* As6B5Ga [No. 25], -3% axial strain in the [001] direction: r²SCAN+D3(BJ) average volume per atom 14.6 Å3/atom
* Si4GeC3 [P-43m]: DFT (PBE) average volume per atom 12.9 Å3/atom
* dhcp gold: DFT (PBE) average volume per atom 18.2 Å3/atom [lab value: Au (Fm-3m): volume = 16.88 Å³/atom (293 K, diffraction)]
* CdCsF2I [No. 47]: PET-MAD-S 1.6 (machine-learned potential) average volume per atom 26.6 Å3/atom
* W3MoS4Se4 [Pm], -0.75% uniaxial strain along [010]: PBE+D3(BJ) average volume per atom 18.5 Å3/atom
* BiScO3 [Pnma], +1.5% uniaxial strain along [100]: DFT (PBEsol) average volume per atom 13.0 Å3/atom [lab value: unstrained BiScO3 (C2): volume = 13.73 Å³/atom (diffraction)]
* pre-perovskite PbTiO3 [I4/m], +2% uniaxial strain along [110]: MACE-MPA-0 (machine-learned potential) average volume per atom 15.6 Å3/atom [lab value: unstrained PbTiO3 (I4/m): volume = 14.65 Å³/atom (293 K, diffraction)]
* alpha-O4TeV, +1.5% axial strain in the [100] direction: DFT (PBE) average volume per atom 13.2 Å3/atom [lab value: unstrained O4TeV (P21/c): volume = 13.41 Å³/atom (diffraction)]